* Heusler MnCu2In(110), d_slab = 8.6 Å: AM05 theoretical energy gap 0.00 eV
* Ba2C2Cl (space group #15): SCAN (remark: doubtful: the average over energy may be far from the value at the Fermi level itself, and can even change the other way) DOS within ~0.4 eV of EF 0.362 states/eV per atom
* Pb2CdS3 (space group #44), P atom occupying a S lattice site (PS) (4-fold site), 1/15 substitution: HSE (remark: doubtful: it includes the strain energy of another functional's geometry) substitution energy E_sub 2.41 eV
* LaAg2SnGe(100) (space group #107), d_slab = 6.6 Å: GGA-PBEsol theoretical energy gap 0.00 eV
* Au3Ge2 (space group P-1), (100) surface, 9.8 Å film: GGA-PBEsol DOS within ~0.2 eV of EF 0.390 states/eV per atom
* SrCaAl4O8 (space group Imm2), N substituting for O (site 1 of 3), 1 in 24: r2SCAN+D3(BJ) substitution energy E_sub 5.47 eV
* RbIO3 (rubidium iodate) (space group #31): HSE mean atomic volume 19.2 A^3/atom [measured: RbIO3 (Pm-3m): volume 18.47 Å³/atom (diffraction)]
* Ag3AuSn (space group #8): WC (remark: doubtful: it includes the strain energy of another functional's geometry) ΔE_mix vs. I4/m Ag4Sn and I4/m Au4Sn -34.28 meV atom⁻¹
* BaSr3Cu4O8 (space group Cm): r²SCAN theoretical energy gap 0.00 eV
* Y2GeSb(001) (space group #63), d_slab = 4.1 Å: r²SCAN specific surface energy 0.97 J m-2
* MgHg3ZnTe5 (space group #8), I atom occupying a Te lattice site (ITe) (site 3 of 5), 1/15 substitution: SOGGA (remark: doubtful: it includes the strain energy of another functional's geometry) substitution energy E_sub 0.43 eV
* RbEuS2O8 (space group #15), neutral missing S atom (VS), 48-atom simulation cell: GGA-PBEsol average outward relaxation of the first-neighbor shell around the defect -0.453 Å, maximum change in position of a host atom 1.706 Å
* Sr4GaBi (space group #15): r²SCAN ΔHf -0.60 eV/atom
* TaNb2W5 (space group #139), Sc atom occupying a Ta lattice site (ScTa), 1/4 substitution: r2SCAN+SOC substitution energy E_sub 1.54 eV
* BaP2O4H4 (space group #13), neutral missing Ba atom (VBa), 44-atom simulation cell: r2SCAN+D3(BJ) theoretical widest band gap in the vicinity of the Fermi level 5.354 eV, theoretical gap between the highest occupied and lowest unoccupied levels 0.000 eV
* TiMo2Si6 (space group #21): HSE DOS within ~0.4 eV of EF 0.212 states/eV per atom
* Mg3InO (space group #221): GGA-PBEsol ΔHf -1.00 eV/atom
* Ba2AuO2Cl (space group R-3m), neutral Ba vacancy, 42-atom cell: B1WC theoretical widest band gap in the vicinity of the Fermi level 2.733 eV, theoretical gap between the highest occupied and lowest unoccupied levels 0.497 eV, total spin moment per cell 2 μ_B, maximum local spin moment 0.279 μ_B
* K5AuCl4 (space group #12): GGA-PBEsol B0 17 GPa
* Nb16CuRh15 (space group #139): rev-vdW-DF2 DOS within ~0.4 eV of EF 0.861 states/eV per atom
* TaCu2Al (space group #99): r2SCAN-L (remark: doubtful: it includes the strain energy of another functional's geometry) ΔHf -0.13 eV/atom
* C3N (space group Cmmm), S substituting for N, 25% S: PBE0 (remark: doubtful: the moment doesn't fit the electron count, so bands are partly filled on this k-mesh) theoretical gap between the highest occupied and lowest unoccupied levels 0.000 eV, total spin moment per cell 0.778 μ_B, maximum local spin moment 0.219 μ_B
* SrAu2SnS4(100) (space group #23), d_slab = 6.5 Å: vdW-DF2 valence band maximum below the vacuum level 6.14 eV
* Hf4CuGa (space group #124): r²SCAN mean atomic volume 19.1 A^3/atom
* rutile iridium oxide: r²SCAN a-axis length 4.507 Å, lattice parameter c 3.178 Å, calculated density 11.54 g/cm3, mean distance to the closest neighbouring atom 1.968 Å, average distance d_avg from Ir to the 6 nearest atoms 1.991 Å [measured: a = 4.499, c = 3.155 Å (rutile), density 11.7 g/cm³]
* Ba2AgSbO6(100) (space group #87), d_slab = 5.6 Å: vdW-DF-cx electron affinity (EA) 4.93 eV
* CuGe2As3(100) (space group #44), d_slab = 4.0 Å: LDA valence band maximum below the vacuum level 4.74 eV
* La2SnSe5, (100) film, about 12 Å thick (on the ordered crystal's own axes): rev-vdW-DF2 DOS within ~0.2 eV of EF 0.132 states/eV per atom
* NbPdGe (space group #62): PET-OMat-S (machine-learned potential) shear modulus (VRH average) 69.81 GPa, isotropic Young's modulus in the Voigt–Reuss–Hill (VRH) scheme 184.8 GPa, highest zone-center phonon frequency of the computed cell 260.2 cm⁻¹, Hill-averaged Poisson ratio 0.324, longitudinal wave velocity of the polycrystalline aggregate 5.364 km s⁻¹, shear sound speed (polycrystalline) 2.738 km s⁻¹
* MgLa7 (space group Fm-3m), neutral La-on-Mg antisite, 32-atom cell, Mg-rich: GGA-PBEsol defect formation enthalpy ΔHf 0.42 eV
* CrSbS3 (chromium antimony trisulfide) (space group #62), (001) facet, d_slab = 12.5 Å: r²SCAN magnetization M 0.60 Bohr magnetons per atom
* LiF2H (space group #194), neutral missing H atom (VH), 32-atom simulation cell: r²SCAN total spin moment per cell 1 μ_B, maximum local spin moment 0.452 μ_B